DFT results

crystal, space group, system, method, remark, result, measured
tetragonal ordered Ta0.75Nb0.25Ir, "I4/mmm, tetragonal", -, rSCAN, -, density of states within about 0.2 eV of the Fermi energy 0.738 states/eV per atom, -
cubic molybdenum ditelluride, "Pa-3, cubic", -, DFT-PBEsol, -, magnetic moment per atom 0.7 Bohr magnetons per atom, -
cubic platinum silicide, "P2_13, cubic", -, DFT-PBEsol, -, volume per atom 15 Å^3/atom, PtSi (Pnma): volume = 14.95 Å³/atom (diffraction)
trigonal ordered ZnS0.75Se0.25, "P3m1, trigonal", -, HSE06@PBE, -, calculated minimum vertical band gap 2.708 eV, -
orthorhombic NbZrO4, "Pmn2_1, orthorhombic", -, SevenNet-l3i5 (machine-learned potential), -, lowest ω_opt(Γ) (< 0 if imaginary) 81.49 cm-1, -
TiMo, Pm-3m, -, DFT (LDA), -, E_form -0.1 eV atom⁻¹, -
rhombohedral VTiCN, "R3m, rhombohedral", -, WC, -, calculated E_gap 0.0 eV, -
cubic Ca3AsF3, "Pm-3m, cubic", -, DFT-PBEsol, without LO-TO splitting, highest phonon wavenumber at q = 0 (without LO–TO splitting) 354 cm-1, -
tetragonal Hf2ZrSiO8, "I-4m2, tetragonal", -, DFT-PBEsol, -, electron band mass 0.58 mₑ, -
rhombohedral ordered Ga0.5Al0.5Sb, "R3m, rhombohedral", -, DFT (LDA), -, E − E(P-4m2 ordering) -0.806 meV/atom, -
monoclinic ZrW2Mo, "P2/m, monoclinic", -, DFT-PBE, -, lattice constant a 2.841 Å; unit-cell parameter b 4.589 Å; c lattice constant 5.341 Å; density ρ 13.47 g cm⁻³; average nearest-neighbor distance 2.763 Å; cell angle beta (conventional cell) 100.8 degrees, -
trigonal Y2LuScO6, "P3m1, trigonal", "P3m1 ordering, 40% unlike pairs", DFT-PBE, -, energy per atom referenced to the P3m1-ordered phase with 20% unlike pairs -4.184 meV/atom, -
rhombohedral TlLuO2, "R-3m, rhombohedral", -, DFT (r2SCAN), -, calculated E_gap 1.4 eV, -
orthorhombic IrNiCuAl3, "Cmcm, orthorhombic", -, DFT-PBEsol, -, E_form -0.4 eV atom⁻¹, -
GeSSe, -, isolated sheet, DFT-PBE, without LO-TO splitting, highest phonon wavenumber at q = 0 (without LO–TO splitting) 353 cm-1, -
orthorhombic LaSi6, "Cmcm, orthorhombic", -, DFT-PBE, -, E_form -0.1 eV atom⁻¹, -